PBEsol predicts that the (100) surface of BaZn2P2 (I4/mmm) (7.9 Å film) has an E_vac − E_VBM of 3.78 eV. In experiments on BaZn2P2 (I4/mmm), the ionisation energy is 4.9 eV (powder, photoelectron yield spectroscopy).
LDA gives the (11-20) face of 2H-GaSb (film thickness 12.8 Å) a ⟨dNN⟩ of 2.601 angstrom, an extent of the slab's atomic coordinates along the surface normal of 11.10 angstrom and a minimum nearest-neighbour distance of 2.577 angstrom.
SevenNet-0 (machine-learned potential) gives Ba3CdInSb4 (#8) a K0 of 25 GPa.
TPSS predicts that a nickel atom occupying a cobalt lattice site (Ni_Co) in Fe7Co (#229) (1-in-4 replacement) (remark: doubtful: it includes the strain energy of another functional's geometry) has a ΔE_sub of 0.30 eV.
r2SCAN predicts that a germanium atom occupying an arsenic lattice site (Ge_As) in Sr4As2O (#139) (1-in-10 replacement) has a ΔE_sub of 2.44 eV.
r2SCAN predicts that the (110) surface of W4Mo (C2/m) (4.2 Å film) has a D(E) averaged from about 0.2 eV below to about 0.2 eV above EF of 0.926 states/eV per atom.
r2SCAN+SOC predicts that a neutral Ir vacancy in WIrO4 (I41md) (24-atom cell, from the pure elements) (remark: doubtful: it includes the strain energy of another functional's geometry) has a defect formation energy of -1.73 eV.
LDA predicts that the (001) face of ordered Zr0.5Ti0.5O2 (#12) (film thickness 7.2 Å) has an E_vac − E_VBM of 6.22 eV.
r2SCAN gives the (10-10) face of Nb2CN (#166) (film thickness 3.6 Å) a WF of 3.36 eV.
MACE-MPA-0 (machine-learned potential) predicts that LaScTa2O8 (C2) has an atomic volume of 12.8 Å3/atom.
GW (G0W0 from PBE) predicts that Li2TaNbO6 (R3) has a calculated VBM–CBM gap of 5.04 eV.
PBEsol predicts that cubic BaTiO3 (#221) has a max. Γ phonon freq. (computed cell) of 737.8 cm^-1.
HSE06@PBE gives a two-dimensional crystal of gamma-GaSe (1 ML) a calculated VBM–CBM gap of 2.85 eV. Experimentally, GaSe (R3m) has a band gap of 3.5 eV (film, doped, 1 layer, 77 K, Scanning tunnelling spectroscopy).
r2SCAN predicts that CoPt3Si4 (#6) has an atomic volume of 14.1 Å3/atom.
PBEsol gives the (001) surface of MgZr2O5 (Cmcm) (15.6 Å film) a ⟨dNN⟩ of 1.986 angstrom, an extent of the slab's atomic coordinates along the surface normal of 14.55 angstrom and a minimum nearest-neighbour distance of 1.836 angstrom.
PBE predicts that the (001) face of B20 RuGe (film thickness 4.8 Å) (remark: doubtful: it includes the strain energy of another functional's geometry) has a surface formation energy of 1.18 J/m^2.
LDA predicts that a two-dimensional crystal of Bi2InSbTe6 (#8) (1 ML) has a hole effective mass (harmonic mean over directions) of 0.289 m_0.
BLYP predicts that the (110) face of half-Heusler TiFeSb (film thickness 6.2 Å) has a WF of 3.48 eV.
HSE06@PBE predicts that InGa3PAs3 (#6) has a calculated VBM–CBM gap of 1.08 eV.
r2SCAN gives a two-dimensional crystal of r-BN (#160) (1 ML) a CBM depth below vacuum of 0.80 eV. Experimentally, BN (cubic, F-43m) has an electron affinity of -0.3 eV.
LDA predicts that the (110) face of stishovite (SiO2) (film thickness 14.8 Å) has a calculated Eg (direct) of 3.908 eV. Experiment gives bulk SiO2 (P42/mnm) an optical gap of 8.75 eV (single crystal, 290 K, optical absorption threshold).
optB86b-vdW gives the (100) face of SnSi2Ge3 (#119) (8.1-Å-thick slab passivated with hydrogen) (remark: doubtful: it includes the strain energy of another functional's geometry) a surface energy γ relative to the bulk crystal and gas-phase H2 of 0.442 J/m^2.
PET-OMat-S (machine-learned potential) predicts that GaBP2 (#160) has an atomic volume of 16.1 Å3/atom.
PBEsol gives the (110) face of zinc-blende AlP (#216) (film thickness 3.9 Å) (remark: doubtful: it includes the strain energy of another functional's geometry) a surface formation energy of 0.80 J/m^2.
r2SCAN predicts that N substituting for O (6-fold site) in A-type Y2O3 (P-3m1) (16.7% N) (remark: doubtful) has a max. atomic spin moment ms of 0.547 Bohr magnetons.
HSE06@PBE predicts that a two-dimensional crystal of SnBiSbTe4 (#160) (1 ML) has a calculated VBM–CBM gap of 0.93 eV.
PBE predicts that the (100) surface of LaLuS3 (P21/m) (20.6 Å film) has a surface formation energy of 0.58 J/m^2.
LDA predicts that the (11-20) face of ordered Sn0.25Si0.25Ge0.5 (#160) (4.2-Å-thick slab passivated with hydrogen) (remark: doubtful: it includes the strain energy of another functional's geometry) has a surface energy γ relative to the bulk crystal and gas-phase H2 of 0.095 J/m^2.
PBEsol predicts that the (100) face of TiNbO4 (#119) (film thickness 5.9 Å) has a magnetic moment of 0.02 μB/atom.
WC gives a two-dimensional crystal of Hf2Zr2P4I3Cl (remark: doubtful) a CBM depth below vacuum of 4.32 eV.
PBE gives the (11-20) face of ZnSiN2 (#166) (film thickness 8.5 Å) a CBM depth below vacuum of 3.94 eV.
PBE gives a neutral indium antisite on the aluminum site (In_Al) in ordered Al0.75In0.25 (#166) ((111)-oriented, in-plane biaxial strain of -1.5%, supercell size 36 atoms) a D(E) averaged from about 0.4 eV below to about 0.4 eV above EF of 0.442 states/eV per atom.